Task: estimate the GGA-PBE result for orthorhombic Au2CuSc3Si3 (space group Amm2).
Answer: mean density of states in a window of roughly ±0.4 eV centred on EF 0.266 states/eV per atom and mixing enthalpy with respect to P31m ScCuSi and P31m ScAuSi -5.050 meV/atom

Task: estimate the rVV10 result for rhombohedral Ge3Sb2Se6 (space group R3m).
Answer: mean density of states in a window of roughly ±0.4 eV centred on EF 0.184 states/eV per atom

Q: What does MS2 give for VTaNbC3 (space group P3m1)?
A: The mean density of states in a window of roughly ±0.4 eV centred on EF is 0.421 states/eV per atom.

Q: What does r²SCAN give for a neutral N vacancy in cubic Ti4C3N (space group Pm-3m) (32-atom cell)?
A: The mean density of states in a window of roughly ±0.4 eV centred on EF is 0.249 states/eV per atom.

Q: What does LDA give for S-site P (next to 2 Nb and 1 Ti) in orthorhombic NbTiS4 (space group Cmmm) (1 in 16)?
A: The mean density of states in a window of roughly ±0.4 eV centred on EF is 0.417 states/eV per atom.

Q: What does r²SCAN+SOC give for a freestanding sheet of WNbS4?
A: The mean density of states in a window of roughly ±0.4 eV centred on EF is 0.396 states/eV per atom.

Q: What does LDA give for Co-site Mn in orthorhombic NiCoB (space group Ima2) (25% Mn)?
A: The mean density of states in a window of roughly ±0.4 eV centred on EF is 0.931 states/eV per atom, the electron spin polarization in an energy window around EF is -14.66 %, the M_tot per cell is 4.141 μ_B and the largest on-site spin moment is 2.536 μ_B.

Task: estimate the SCAN result for a neutral N vacancy in HfN (space group P63/mmc) (36-atom cell).
Answer: mean density of states in a window of roughly ±0.4 eV centred on EF 0.246 states/eV per atom

Task: estimate the GGA-PBEsol result for Al-site Ga in B2 AlNi (space group Pm-3m) (6.25% Ga).
Answer: mean density of states in a window of roughly ±0.4 eV centred on EF 0.429 states/eV per atom

Q: What does GGA-PBEsol give for Ta substituting for Nb in NbMoB4 (space group P6/mmm) (1 in 4)?
A: The mean density of states in a window of roughly ±0.4 eV centred on EF is 0.380 states/eV per atom.

Q: What does revTPSS give for TaVWN3 (space group P-6)?
A: The mean density of states in a window of roughly ±0.4 eV centred on EF is 0.556 states/eV per atom.

Q: What does r²SCAN give for neutral interstitial B in tetragonal TlNi2S2 (space group I4/mmm) (25-atom cell)?
A: The mean density of states in a window of roughly ±0.4 eV centred on EF is 0.703 states/eV per atom.

Q: What does rVV10 give for a neutral S vacancy (site 2 of 6) in WTaS3Se (space group P3m1) (36-atom cell)?
A: The mean density of states in a window of roughly ±0.4 eV centred on EF is 0.414 states/eV per atom.

Q: What does GGA-PBE give for Al-site Ag in A15 AlMo3 (space group Pm-3n) (1 in 8)?
A: The mean density of states in a window of roughly ±0.4 eV centred on EF is 0.479 states/eV per atom.

Task: estimate the GGA-PBE result for Fe2P-type Pt2Ge (space group P-62m).
Answer: mean density of states in a window of roughly ±0.4 eV centred on EF 0.232 states/eV per atom

Q: What does GGA-PBE give for hexagonal Sn6Mn6Y (space group P6/mmm)?
A: The mean density of states in a window of roughly ±0.4 eV centred on EF is 0.588 states/eV per atom, the electron spin polarization in an energy window around EF is -17.28 % and the largest on-site spin moment is 2.353 μ_B.
In the lab, it shows an ordered moment of 2.26 μB (single crystal, for Mn, 3 K, saturation magnetization per Mn).

Q: What does PBE+D3(BJ) give for alpha-SnO (under +0.5% of biaxial strain in the (001) plane)?
A: The mean density of states in a window of roughly ±0.4 eV centred on EF is 0.040 states/eV per atom.

Q: What does GGA-PBE give for orthorhombic ordered Zr0.5Ti0.5Si (space group Pmn21)?
A: The mean density of states in a window of roughly ±0.4 eV centred on EF is 0.384 states/eV per atom.

Q: What does GGA-PBE give for neutral interstitial C in rhombohedral ZnPd (space group R-3m) (32-atom cell)?
A: The mean density of states in a window of roughly ±0.4 eV centred on EF is 0.344 states/eV per atom.

Q: What does LDA give for neutral interstitial O in hexagonal Au3PtSr4As4 (space group P63/mmc) (24-atom cell)?
A: The mean density of states in a window of roughly ±0.4 eV centred on EF is 0.177 states/eV per atom.

Q: What does GGA-PBEsol give for a neutral Li interstitial in SrCuO2 (space group Cmcm) (32-atom cell)?
A: The mean density of states in a window of roughly ±0.4 eV centred on EF is 0.199 states/eV per atom.

Task: estimate the GGA-PBE result for Se-site As in hexagonal FeSe (12.5% As).
Answer: mean density of states in a window of roughly ±0.4 eV centred on EF 1.111 states/eV per atom, electron spin polarization in an energy window around EF -42.57 %, M_tot per cell 17.48 μ_B and largest on-site spin moment 2.254 μ_B

Q: What does rev-vdW-DF2 give for Pt-site Nb (site 2 of 3) in trigonal Pt3Se4Te2 (space group P3m1) (1 in 12)?
A: The mean density of states in a window of roughly ±0.4 eV centred on EF is 0.339 states/eV per atom.

Task: estimate the rev-vdW-DF2 result for Ti-site Bi (site 1 of 3) in orthorhombic Ti3NbO8 (space group Pmm2) (1 in 6).
Answer: mean density of states in a window of roughly ±0.4 eV centred on EF 0.317 states/eV per atom